Computed values

At the r²SCAN level, Co7 P2 W1 in I4/mmm shows an average volume per atom of 11.2 Å³/atom.
Experimentally, Rb2KInF6 (P21/c) has a volume of 18.60 Å³/atom (143 K, diffraction). According to r²SCAN, monoclinic Rb2KInF6 has an average volume per atom of 18.8 Å³/atom.
According to r²SCAN, AcCu3Te3 in R-3 has an average volume per atom of 26.7 Å³/atom.
According to r²SCAN, Au1 Lu3 N1 in Pnma (no spin) has an average volume per atom of 19.4 Å³/atom.